Calculated properties

1. MnNi3F8 [P2/m]: PBEsol smallest first-neighbour distance of fluorine 1.982 angstrom, maximum distance from F to its first-shell neighbors 2.071 angstrom
2. famatinite-type Ga0.75Al0.25As, uniaxially strained by +1% along [100]: PBEsol lattice constant c 11.34 angstrom, ρ 4.815 g/cm³, avg. NN distance rNN 2.464 angstrom, smallest first-neighbour distance of arsenic 2.462 angstrom, maximum distance from As to its first-shell neighbors 2.469 angstrom, strain averaged over the two transverse directions -0.319 %
3. Sr2FeGaO5 [Fmmm]: PBE+U unit-cell edge length a 7.934 angstrom, b-axis lattice constant 8.172 angstrom, lattice constant c 15.64 angstrom
4. KScO2 [R-3m], under biaxial strain of +0.8% in the (0001) plane: MACE-MPA-0 (machine-learned potential) (remark: without LO-TO splitting) ω_max(Γ) 493 cm⁻¹
5. ZrNbCN [P4mm], +3% uniaxial strain along [001]: MACE-MPA-0 (machine-learned potential) strain energy 12.12 meV per atom, stress along the uniaxial loading direction (positive for tension) 9.994 GPa
6. ordered Ge1.5Sn1.5N4 [P-6]: PBE (remark: doubtful: it includes the strain energy of another functional's geometry) E_form 0.22 eV per atom
7. MnTiO2Br2 [Pmm2]: rev-vdW-DF2 maximum distance from O to its first-shell neighbors 2.104 angstrom
8. Sn3GeSi2N8 [Pm], +1% uniaxial strain along [001]: PBEsol+D3 (remark: doubtful) harmonic mean of the directional hole effective masses 2.096 m₀
9. NbMn [Cmmm]: rSCAN DOS(EF) 1.045 states/eV per atom, avg. Fermi velocity vF 4.525 10⁵ m/s, DOS spin polarization near EF -9.77 %, highest spin moment of any atom 2.854 Bohr magnetons
10. WTaCSi [R3m]: PBEsol density of states within about 0.2 eV of the Fermi energy 0.723 states/eV per atom, avg. Fermi velocity vF 4.165 10⁵ m/s
11. HfVMo2 [P2/m]: PBEsol (remark: without LO-TO splitting) ω_max(Γ) 265 cm⁻¹
12. beta-cobalt: LDA density of states within about 0.2 eV of the Fermi energy 1.210 states/eV per atom, avg. Fermi velocity vF 3.580 10⁵ m/s, DOS spin polarization near EF -59.52 %, arithmetic mean of the Voigt and Reuss shear moduli 127.7 GPa, VRH-averaged elastic modulus E 330.8 GPa, stiffness matrix element C11 370.5 GPa [observed: Young's modulus 199.7 GPa (β (fcc), 298 K), C11 225 GPa (298 K); Co (P63/mmc): shear modulus 76.5 GPa]
13. VSeTe, sheet, biaxial strain ε∥ = +0.5%: PBEsol magnetic moment 0.33 μB per atom
14. Co3Cu2 [P-3m1], +3.6% [0001] uniaxial strain, lateral dimensions fixed: MEAM (force field) strain energy 12.24 meV per atom, stress along the uniaxial loading direction (positive for tension) 9.158 GPa
15. Rh2O3(II)-type indium oxide, uniaxially strained by -3.6% along [001]: r2SCAN (remark: doubtful) harmonic mean of the directional hole effective masses 1.946 m₀
16. tungsten diselenide (WSe2), sheet: SCAN computed lowest direct bandgap 1.644 eV
17. pyrite-type palladium disulfide [Pa-3]: optB88-vdW density of states within about 0.4 eV of the Fermi energy 0.580 states/eV per atom
18. barium dititanate (BaTi2O5) [C2/m], (001) biaxial strain, ε∥ = +3%, ε⊥ = 0: r2SCAN harmonic mean of the directional hole effective masses 3.397 m₀
19. tetragonal rutile vanadium dioxide: LDA density of states within about 0.2 eV of the Fermi energy 0.780 states/eV per atom
20. Mg3O2Se [P-3m1]: SevenNet-0 (machine-learned potential) bulk elastic modulus 111 GPa
21. MoSeTe [Pm]: rev-vdW-DF2 E_form -0.45 eV per atom
22. MoPtS4 [P-3m1], uniaxially strained by +2% along [0001]: PBE+D3(BJ) strain averaged over the two transverse directions -0.161 %
23. ordered Ti0.5Zr0.5N [P-6m2], under biaxial strain of +3% in the (10-10) plane: PET-OMat-S (machine-learned potential) strain energy 28.95 meV per atom, average in-plane normal stress (+ tensile, − compressive) 12.79 GPa
24. C15 lanthanum dialuminide: PET-OMat-S (machine-learned potential) arithmetic mean of the Voigt and Reuss shear moduli 47.41 GPa, VRH-averaged elastic modulus E 113.5 GPa, stiffness matrix element C11 139.2 GPa, stiffness matrix element C12 24.21 GPa, stiffness matrix element C44 41.67 GPa, polycrystalline Poisson's ratio ν (Hill average) 0.197 [observed: C11 144 GPa]
25. Ti4VN5 [R-3m], +0.75% biaxial strain in the (11-20) plane: r2SCAN lattice constant c 36.70 angstrom, ρ 5.494 g/cm³, avg. NN distance rNN 2.105 angstrom, smallest first-neighbour distance of nitrogen 2.090 angstrom, maximum distance from N to its first-shell neighbors 2.140 angstrom, (11-20) out-of-plane strain -0.448 %
26. In5Al2PAs6 [Imm2]: PET-OMat-S+D3(BJ) (machine-learned potential) arithmetic mean of the Voigt and Reuss shear moduli 29.21 GPa, VRH-averaged elastic modulus E 75.40 GPa, polycrystalline Poisson's ratio ν (Hill average) 0.290, theoretical Vickers hardness (Hv, empirical model) 4.411 GPa, longitudinal wave velocity of the polycrystalline aggregate 4.452 km s⁻¹, polycrystalline transverse sound velocity 2.420 km s⁻¹
27. B3NPAs [P3m1]: r2SCAN harmonic mean of the directional hole effective masses 0.269 m₀
28. ordered Ge0.375Si0.625 [Amm2], under biaxial strain of +4.5% in the (001) plane: r2SCAN maximum distance from Ge to its first-shell neighbors 2.454 angstrom, (001) out-of-plane strain -3.297 %
29. ordered Hg0.5Zn0.5Te [P-4m2]: LDA volume 30.5 Å3/atom
30. WMoS4, sheet: PBEsol E_form -0.75 eV per atom
31. TiSiO4 [Cmmm]: PBE lowest zone-center optical phonon frequency (negative if imaginary) 26.66 cm⁻¹
32. Sr3ZrTi2O9 [P4/mmm]: PBE computed band gap Eg 1.86 eV